Computed values

1. orthorhombic barium dihydride: PBE theoretical E_g 2.84 eV
2. cubic AlRu (space group Pm-3m), constrained to the AlNi lattice: r²SCAN electronic DOS in a window of about ±0.2 eV centered on the Fermi energy 0.634 states/eV per atom, Fermi-surface average of v_F 6.709 10⁵ m/s
3. orthorhombic Ba2ZnS3 (space group Pnma): WC volume 25.7 Å³/atom; vs expt.: volume 26.74 Å³/atom (diffraction)
4. orthorhombic Mn7FeNi8 (space group Fmmm): LDA magnetic moment 2.10 Bohr magnetons per atom
5. monoclinic niobium oxide tribromide (space group C2/m): rVV10 isotropic shear modulus μ (Hill approximation) 11.68 GPa, Hill Young's modulus E_H 30.46 GPa, Poisson's ratio ν_H in the Hill approximation 0.304
6. monoclinic Pb2SeTe (space group Pm), +3% biaxial strain parallel to (010): GFN1-xTB (tight binding) volume 29.2 Å³/atom
7. hexagonal BaSrMn2O6 (space group P-6m2): PET-OMat-S (machine-learned potential) (remark: not the ground state) lowest Γ-point phonon frequency excluding acoustic modes (imaginary reported as negative) -64.90 cm⁻¹
8. hexagonal Sb2InP3 (space group P-6m2): LDA theoretical E_g 0.00 eV
9. hexagonal CsHgSb (space group P63/mmc): SevenNet-l3i5+D3(BJ) (machine-learned potential) elastic stiffness constant C44 8.96 GPa, Poisson's ratio ν_H in the Hill approximation 0.290, longitudinal wave velocity of the polycrystalline aggregate 2.396 km s⁻¹, isotropic aggregate V_S 1.303 km s⁻¹, Debye temperature from elastic constants 128.2 K
10. WMoO6 (space group Cmcm), Cmcm order with 100% unlike pairs: r²SCAN (remark: doubtful) hole effective mass (harmonic mean over directions) 3.549 m₀
11. B2 PdAl (space group Pm-3m): r²SCAN electronic DOS in a window of about ±0.2 eV centered on the Fermi energy 0.301 states/eV per atom, Fermi-surface average of v_F 10.94 10⁵ m/s, isotropic shear modulus μ (Hill approximation) 59.06 GPa, Hill Young's modulus E_H 159.1 GPa, elastic stiffness constant C11 213.0 GPa, elastic stiffness constant C12 152.6 GPa
12. trigonal Ta3RuS7Se (space group P3m1): PBE+D3(BJ) electronic DOS in a window of about ±0.4 eV centered on the Fermi energy 0.623 states/eV per atom
13. orthorhombic K4HfCO6 (space group Imm2): PBEsol formation energy -2.05 eV atom⁻¹
14. orthorhombic GaSc6AlN8 (space group Pmm2): PBE hole effective mass (harmonic mean over directions) 0.389 m₀
15. orthorhombic HfZrN (space group Cmmm): PBEsol volume 15.4 Å³/atom
16. NaBiO3 (space group C2/m): HSE06@PBE theoretical direct band gap 2.619 eV
17. trigonal GaAlAsSb (space group P3m1): PBE+D3 formation energy -0.24 eV atom⁻¹
18. TbSmFe2B8 (space group I4/mmm): PBE cell length a 7.609 Å, c 8.574 Å
19. trigonal Mo2S3Te (space group P-3m1), 5% unlike-species pairs, P3m1 ordering: PET-OMAD-S (machine-learned potential) (remark: doubtful: it includes the strain energy of another functional's geometry) formation energy -0.74 eV atom⁻¹
20. orthorhombic PtNi2 (space group Immm), uniaxially strained by -2% along [100]: optB86b-vdW electronic DOS in a window of about ±0.2 eV centered on the Fermi energy 1.527 states/eV per atom, Fermi-surface average of v_F 2.674 10⁵ m/s, degree of spin polarisation around E_F -66.76 %, maximum spin magnetic moment on a single atom 0.664 Bohr magnetons
21. wurtzite aluminium antimonide, +1.2% biaxial strain parallel to (11-20): GLLB-SC theoretical E_g 1.77 eV; vs expt.: unstrained AlSb (zincblende, F-43m): band gap 1.63 eV
22. trigonal TaSiC2 (space group P3m1), 12% unlike-species pairs, P3m1 ordering: PBE mass density 7.818 g/cm^3, average nearest-neighbor distance ⟨d_NN⟩ 1.977 Å, cell length a 3.231 Å, c 21.89 Å
23. monoclinic InGaPAs (space group Pc), 50% unlike-species pairs, P1 ordering: MACE-MPA-0 (machine-learned potential) formation energy -0.31 eV atom⁻¹
24. trigonal Ga2BAs3 (space group P3m1): CHGNet 0.3.0 (machine-learned potential) volume 19.9 Å³/atom
25. monoclinic PbGe3Se4 (space group Cm): PET-OMat-S (machine-learned potential) formation energy -0.30 eV atom⁻¹
26. monoclinic GeCSi10 (space group Cm), [010], [001] shear strain component = +1.12%: PBE lowest Γ-point phonon frequency excluding acoustic modes (imaginary reported as negative) 105.0 cm⁻¹
27. monoclinic B2Al4PAs5 (space group Cm): MACE-MPA-0 (machine-learned potential) formation energy -0.18 eV atom⁻¹
28. hexagonal molybdenum monoarsenide (space group P63/mmc): PBE volume 16.4 Å³/atom
29. monoclinic In3PAsN (space group Pm): MACE-MPA-0 (machine-learned potential) volume 23.3 Å³/atom
30. tetragonal bismuth vanadium tetraoxide (space group P4/nbm), +2% biaxial strain parallel to (001): PBEsol energy difference ΔE with respect to the unstrained lattice 4.939 meV atom⁻¹, mean in-plane stress σ_∥ (positive = tensile) 3.133 GPa
31. monoclinic Hf4AlSiC2 (space group Pm), at a pressure of 20 GPa: r²SCAN electronic DOS in a window of about ±0.2 eV centered on the Fermi energy 0.238 states/eV per atom
32. trigonal PtCuAl (space group P3m1): MACE-MPA-0 (machine-learned potential) elastic stiffness constant C44 55.00 GPa, Poisson's ratio ν_H in the Hill approximation 0.352, longitudinal wave velocity of the polycrystalline aggregate 4.387 km s⁻¹, isotropic aggregate V_S 2.095 km s⁻¹, Debye temperature from elastic constants 288.8 K